Calculated properties

PBEsol predicts that Ti2P in P-62m has a density of states within about 0.2 eV of the Fermi level of 0.849 states/eV per atom.
rVV10 gives Ge2V2Te5 in P-3m1 a net magnetic moment of 0.46 μB per atom.
PBE+U predicts that strontium chromium rhenium oxide in Fm-3m (remark: doubtful) has a net magnetic moment of 0.10 μB per atom. Measurements on Sr2CrReO6 (Fm-3m) find a saturation moment per atom of 0.129 μB (film, magnetometry).
GW (G0W0@PBE) gives galena (lead(II) sulfide) in Fm-3m (at 2 GPa) a calculated smallest direct gap of 0.615 eV. Experiment gives PbS (rocksalt, Fm-3m) at ambient pressure a smallest direct gap of 0.41 eV (300 K).
SCAN predicts that In5GaAs6 in P-4m2 (at 1 GPa) has a volume of 26.8 Å³ per atom.
rSCAN predicts that Al6N5As in Pm has a density of states within about 0.4 eV of the Fermi level of 0.063 states/eV per atom.
r2SCAN predicts that hafnium orthosilicate in Cmmm has a hole mass (harmonic mean over directions) of 1.731 m_e.
PBE+D3 predicts that selenium in P3121 (-1.6% biaxial strain in the (0001) plane) has an energy relative to the unstrained cell of 2.056 meV/atom and a mean in-plane stress, positive in tension of -0.486 GPa.
PET-OMAD-S+D3(BJ) (machine-learned potential) predicts that Ta2NiS5 in Cmcm (+1% biaxial strain in the (010) plane, other dimensions held) has a lowest optical phonon at the zone centre (negative if imaginary) of 42.14 cm⁻¹.
PBEsol gives TiTa5Ru6 in P2/m a volume of 15.3 Å³ per atom.
PBEsol gives HgAs2O6 in P-31m (+1.5% biaxial strain in the (0001) plane) (remark: without LO-TO splitting) a highest zone-center phonon frequency of 694 cm⁻¹.
PBEsol predicts that Pb3Ge5 in Cm (on the lattice of Sn3Ge5) has a mean distance to the nearest neighbour of 2.734 Å and a mean distance from the Pb site to its 4 nearest neighbours of 3.036 Å.
PBE predicts that SnGe7Si4 in Cm (-1.5% biaxial strain in the (010) plane) has a longest distance from Si to its first shell of neighbours of 2.541 Å and a strain normal to the (010) plane of 0.743 %.
PBE gives ordered Ge0.125Si0.875 in P-4m2 a volume of 20.8 Å³ per atom.
PBE0@PBE predicts that Li7Ag2N3 in R-3m (+5.4% shear strain between [1-100] and [0001]) has a calculated smallest direct gap of 2.895 eV.
LDA gives Pb2SnTiO6 in Pmm2 a calculated smallest direct gap of 2.373 eV.
PBE gives W2MoSi6 in C222 (-0.5% uniaxial strain along [001]) (remark: doubtful: it includes the strain energy of another functional's geometry) an energy relative to the unstrained cell of 1.157 meV/atom.
GW (G0W0@PBE) gives CaMgFeH6 in F-43m a calculated band gap of 2.66 eV.
MS2 gives ZrSi5Ge6 in P3m1 a calculated band gap of 0.30 eV.
MACE-MPA-0 (machine-learned potential) predicts that HfTa2NbO8 in Imm2 (-3% uniaxial strain along [010]) has a volume of 12.2 Å³ per atom.
PET-OMAD-S (machine-learned potential) predicts that YAl3O6 in C2/m (-3.6% biaxial strain in the (001) plane, other dimensions held) has an energy relative to the unstrained cell of 39.80 meV/atom and a mean in-plane stress, positive in tension of -16.79 GPa.
PBE predicts that MnPtTe2 in Pmma (+1% uniaxial strain along [100]) has a net magnetic moment of 0.79 μB per atom.
PBE gives LuBiAl2O6 in P4/mmm (remark: doubtful) a hole mass (harmonic mean over directions) of 1.043 m_e.
PBE predicts that a nanosheet of VSSe (remark: doubtful) has a density of states within about 0.2 eV of the Fermi level of 0.894 states/eV per atom.